Simulation summary

Formula  Space group  Method  Remark  Result  observed
argyrodite Li6PS5Cl  -  SevenNet-0 (machine-learned potential)  -  energy of formation -1.10 eV per atom  -
cubic ordered NbW0.5Mo0.5  Fm-3m, No. 225  MS1  -  density of states within about 0.2 eV of the Fermi level 0.564 states/eV per atom; mean Fermi velocity 8.403 10⁵ m/s  -
B2 PbSe  -  r2SCAN  -  volume 26.7 Å³ per atom  PbSe (Fm-3m): volume = 28.45 Å³/atom (120 K, diffraction)
trigonal PbBi2O6  P-31m, No. 162  PBEsol  -  mean electron mass 0.38 electron masses  -
cubic MgTaCo2  Fm-3m, No. 225  LDA  -  net moment 0.00 μB per atom  -
orthorhombic VPdPt  Pmmn, No. 59  HSE06  doubtful: it includes the strain energy of another functional's geometry  energy relative to the Pmmm order 0.263 meV/atom  -
Li2HfF6  P-31m  evGW0@r²SCAN  -  calculated smallest direct gap 12.67 eV  -
cubic BaSrNiVO6  F-43m, No. 216  PBEsol  -  energy of formation -2.29 eV per atom  -